First-principles data

Q: What does HSE06 hybrid DFT give for LiNbWO6 (R3)?
A: The calculated minimum direct band gap is 4.37 eV.

Q: What does HSE06 hybrid DFT give for thorium nitride chloride (ThNCl) (R-3m)?
A: The calculated minimum direct band gap is 3.02 eV, the ρ_calc is 6.50 g/cm³ and the formation energy with respect to competing phases is 18 meV/atom.

Q: What does HSE06 hybrid DFT give for CsSn2Br5 (I4/mcm)?
A: The calculated minimum direct band gap is 3.30 eV and the calculated E_gap with SO coupling is 3.02 eV.
In the lab, it shows an optical gap of 3.3 eV (powder, diffuse reflectance).

Q: What does HSE06 hybrid DFT give for KZn2(BO3)Cl2 (R32)?
A: The calculated minimum direct band gap is 5.97 eV.

Q: What does HSE06 hybrid DFT give for TlI5 (P-1)?
A: The calculated minimum direct band gap is 1.38 eV.

Task: estimate the r2SCAN+U result for LaCrO3 (R-3c).
Answer: calculated minimum direct band gap 2.96 eV
In experiments on LaCrO3 (orthorhombic, Pnma), the optical gap is 3.4 eV (optical measurement).

Q: What does HSE06 hybrid DFT give for alumotantite (aluminum tantalate)?
A: The calculated minimum direct band gap is 5.07 eV and the ρ_calc is 7.54 g/cm³.
Experiment gives it a density of 7.47 g/cm³ (alumotantite).

Q: What does HSE06 hybrid DFT give for CaCdCl4 (R-3m)?
A: The calculated minimum direct band gap is 5.25 eV.

Task: estimate the HSE06 hybrid DFT result for BaSr2Br5Cl (Pm).
Answer: calculated minimum direct band gap 5.11 eV and ρ_calc 4.48 g/cm³

Q: What does HSE06 hybrid DFT give for Ba2IrH5 (I4mm)?
A: The calculated minimum direct band gap is 0.79 eV.

Q: What does HSE06 hybrid DFT give for Bi(CN2)F (Pmmm)?
A: The calculated minimum direct band gap is 2.16 eV, the ρ_calc is 4.70 g/cm³ and the formation energy with respect to competing phases is 275 meV/atom.

Task: estimate the HSE06 hybrid DFT result for K2Li2SiSe4 (P2/c).
Answer: calculated minimum direct band gap 3.73 eV

Q: What does HSE06 hybrid DFT give for α-gallium germanium telluride?
A: The calculated minimum direct band gap is 0.87 eV.

Task: estimate the r2SCAN+rVV10 result for CaSn2Br6 (P-31m).
Answer: calculated minimum direct band gap 2.73 eV

Task: estimate the HSE06 hybrid DFT result for lead(II) iodide (PbI2) (P4/nmm).
Answer: calculated minimum direct band gap 2.44 eV
Experiment gives PbI2 (hexagonal, P-3m1) a band gap of 2.3 eV (300 K, direct).

Task: estimate the HSE06 hybrid DFT result for rhombohedral lanthanum gallate.
Answer: calculated minimum direct band gap 5.62 eV, ρ_calc 7.26 g/cm³ and formation energy with respect to competing phases 12 meV/atom
In the lab, LaGaO3 (Pnma) shows a band gap of 4.4 eV. In the lab, LaGaO3 (perovskite, Pnma) shows a density of 7.208 g/cm³ (from unit-cell volume).

Task: estimate the r2SCAN+rVV10 result for TmPtOS2Cl (P-3m1) (remark: 4f levels left out).
Answer: calculated minimum direct band gap 1.47 eV

Task: estimate the HSE06 hybrid DFT result for LiScTe2 (P3m1).
Answer: calculated minimum direct band gap 2.18 eV

Q: What does HSE06 hybrid DFT give for CaSnP2Se6 (Pc)?
A: The calculated minimum direct band gap is 2.43 eV.

Q: What does HSE06 hybrid DFT give for Ag2Te (Pbcm)?
A: The calculated minimum direct band gap is 1.46 eV, the calculated E_gap with SO coupling is 1.17 eV, the ρ_calc is 6.61 g/cm³ and the formation energy with respect to competing phases is 19 meV/atom.
Measurements on Ag2Te (P21/c) find a band gap of 0.03 eV (p-type sample, from transport analysis assuming acoustic phonon scattering (r = 0)). Measurements on Ag2Te (orthorhombic) find a density of 8.4 g/cm³ (298 K).

Task: estimate the HSE06 hybrid DFT result for CsNaPdP2 (Cmcm).
Answer: calculated minimum direct band gap 1.40 eV

Task: estimate the HSE06 hybrid DFT result for wurtz-stannite Li2CdSnS4.
Answer: calculated minimum direct band gap 3.10 eV
Measurements on it find a band gap of 3.26 eV (powder, diffuse reflectance).

Q: What does r2SCAN meta-GGA give for NaScSn (P4/nmm)?
A: The calculated minimum direct band gap is 0.56 eV.

Q: What does HSE06 hybrid DFT give for AlO(OH) (Pmn21)?
A: The calculated minimum direct band gap is 7.95 eV.